{"compound": "Na2Ga2As2O7", "space_group": "P-3", "method": "r2SCAN+rVV10", "density [g/cm³]": 3.87, "energy above competing phases [meV/atom]": 6, "cohesive energy [eV/atom]": 4.48}
{"compound": "SrHfS3", "space_group": "Pnma", "method": "an optimally tuned hybrid (PBE-based, with a spin-orbit correction)", "calculated excess of the least direct gap over the band gap, by the optimally tuned hybrid [eV]": 0.00}
{"compound": "Zr6FeAl2", "space_group": "P-62m", "method": "PBEsol, fully quasi-harmonic", "mean linear thermal expansion at 300 K in the full quasi-harmonic approximation by PBEsol [10⁻⁶/K]": 8.6}
{"compound": "orthorhombic KCu2S2", "space_group": "Imm2", "system": "wavelength: 633, thickness: 10", "method": "r2SCAN", "least plasma energy over polarisations [eV]": 0.19, "width of the clear window above the lowest plasmon [eV]": 1.81, "reflectance at 633 nm [%]": 59, "plasmonic quality −ε1/ε2 at 633 nm": 0.00, "lightness L*": 54, "redness a*": 43}
{"compound": "CsAu3Se2", "space_group": "P-3m1", "method": "r2SCAN", "electronic permittivity": 6.07}
{"compound": "Co3Cu2Be2Al2", "space_group": "I4mm", "method": "r2SCAN", "density [g/cm³]": 6.70, "energy above competing phases [meV/atom]": 37, "cohesive energy [eV/atom]": 4.36, "states at Fermi level [per eV per atom]": 0.23}
{"compound": "CsYTe2", "space_group": "P3m1", "method": "r2SCAN+rVV10", "mean electron mass [electron masses]": 0.56}
{"compound": "tetragonal LiLaSb2", "space_group": "I4/mmm", "method": "r2SCAN", "net moment [μB per atom]": 0.0}
{"compound": "NbSiAs", "space_group": "P4/nmm", "experiment": "superconducting temperature 8.2 K", "method": "isotropic Eliashberg theory in r2SCAN", "superconducting temperature by isotropic Eliashberg theory in r2SCAN [K]": 0.0}
{"compound": "orthorhombic AlAsO4", "space_group": "Cmmm", "experiment": "AlAsO4 (trigonal, P3121): density 3.359 g/cm³", "method": "r2SCAN", "density [g/cm³]": 5.13, "energy above competing phases [meV/atom]": 10, "cohesive energy [eV/atom]": 5.14}
{"compound": "LaRu2Si2", "space_group": "I4/mmm", "method": "PBEsol", "mean linear thermal expansion at 300 K in the full quasi-harmonic approximation by PBEsol [10⁻⁶/K]": 7.1, "share of the other modes' expansion at 300 K that stiffening modes cancel, by PBEsol [%]": 0.0}
{"compound": "orthorhombic LuPdZn", "space_group": "Pnma", "method": "r2SCAN+rVV10, for the best-conducting or the mean polarisation", "remark": "above a zero of ε1 at 8.88 eV that is too damped to count", "energy of the lowest plasmon for the best-conducting or the mean polarisation [eV]": 13.57}
{"compound": "cubic LiZnP", "space_group": "F-43m", "method": "a calculation of effective masses (r2SCAN on HSE06's structure, without spin-orbit coupling)", "hole mass in the lightest direction [mₑ]": 0.39, "hole mass in the heaviest direction [mₑ]": 0.39, "holes' distance to the next band at their edge [eV]": 0.00, "electrons' least distance to the next band, among the states near their edge [eV]": 1.08, "holes' least distance to the next band, among the states near their edge [eV]": 0.00, "mean mass of the heavier carrier in r2SCAN [mₑ]": 0.39}
{"compound": "Zr2Be3Si", "space_group": "P-6m2", "method": "r2SCAN", "density [g/cm³]": 4.70, "cohesive energy [eV/atom]": 5.07, "states at Fermi level [per eV per atom]": 0.371}
{"compound": "tetragonal Cs3BaHTe2", "space_group": "I4mm", "method": "r2SCAN", "energy of formation [eV per atom]": -1.2}
{"compound": "tetragonal Na2SrSnS4", "space_group": "I-42m", "method": "r2SCAN", "remark": "without LO-TO splitting", "top optical phonon [cm⁻¹]": 348}
{"compound": "rhombohedral TlLuF6", "space_group": "R-3", "method": "r2SCAN", "volume [Å³ per atom]": 17}
{"compound": "rhombohedral Na2GeTeO6", "space_group": "R3", "method": "HSE06", "calculated least direct gap [eV]": 5.18, "density [g/cm³]": 4.72, "energy above competing phases [meV/atom]": -39}
{"compound": "rhombohedral Ba3TeO6", "space_group": "R-3", "method": "r2SCAN", "volume [Å³ per atom]": 17}
{"compound": "Ba2Al2GeSi", "space_group": "Imm2", "method": "r2SCAN+rVV10", "calculated band gap [eV]": 0.0}
{"compound": "tetragonal Be4P2Se", "space_group": "I-4m2", "method": "r2SCANh", "energy of formation [eV per atom]": -0.5}
{"compound": "NaLi2Sb", "space_group": "F-43m", "method": "r2SCAN", "electronic permittivity": 8.64, "lowest optical vibration at Γ [cm⁻¹]": 100, "highest vibration at Γ, with the longitudinal shift [cm⁻¹]": 284, "mean frequency of the polar vibrations [cm⁻¹]": 100}
{"compound": "trigonal K2BaGe2Te2O12", "space_group": "P-3", "method": "HSE06+D3", "net moment [μB per atom]": 0.0}
{"compound": "tetragonal KPd2Si2", "space_group": "I4/mmm", "method": "r2SCAN", "density [g/cm³]": 5.45, "cohesive energy [eV/atom]": 4.05, "states at Fermi level [per eV per atom]": 0.412}
{"compound": "trigonal K2LuZn3Ge3", "space_group": "P3m1", "method": "PBEsol", "net moment [μB per atom]": 0.0}
{"compound": "tetragonal Ba3PbCl8", "space_group": "I4/mmm", "method": "r2SCAN+rVV10", "net moment [μB per atom]": 0.0}
{"compound": "trigonal Hg3SbF6", "space_group": "P-3m1", "method": "r2SCAN+rVV10", "width of the clear window above the lowest plasmon [eV]": 0.13, "width of the hyperbolic range of photon energy [eV]": 1.07, "chroma C*": 9, "lightness L*": 68, "redness a*": -7, "yellowness b*": -5}
{"compound": "hexagonal TiN", "space_group": "P6_3/mmc", "method": "PBEsol", "logarithmic mean energy of the phonons that couple [meV]": 39.2, "London penetration depth without defects [nm]": 50, "coherence length without defects [nm]": 102, "spread of the superconducting gap over the Fermi surface [%]": 37, "product of λ and the phonons' mean square energy [meV²]": 1129}
{"compound": "Heusler Ru2NbAl", "method": "r2SCAN", "density [g/cm³]": 9.18, "energy above competing phases [meV/atom]": -194, "cohesive energy [eV/atom]": 6.40, "states at Fermi level [per eV per atom]": 0.04}
{"compound": "monoclinic CsSbO2", "space_group": "C2/c", "method": "r2SCAN+rVV10", "net moment [μB per atom]": 0.0}
{"compound": "KCuP3", "space_group": "Fmmm", "method": "HSE06", "calculated band gap [eV]": 0.4}
{"compound": "orthorhombic BaBr2", "space_group": "Pca2_1", "method": "at 0 K, r2SCAN", "largest clamped Pockels coefficient r [pm/V]": 5.10, "largest clamped n³r [pm/V]": 26.9, "largest clamped n³r over the permittivity along the field [pm/V]": 2.99}